How well do first-principles methods describe Ba2AlSbS5 (Pnma)?

Band gap
- calculated, r2SCAN+rVV10: 2.78 eV
- calculated, HSE06: 3.30 eV
- calculated, DD-r2SCANH with spin-orbit coupling: 3.80 eV
- calculated, HSEsol: 3.17 eV
- calculated, GLLB-SC: 4.16 eV
- lab: 2.57 eV (powder, 295 K, diffuse reflectance)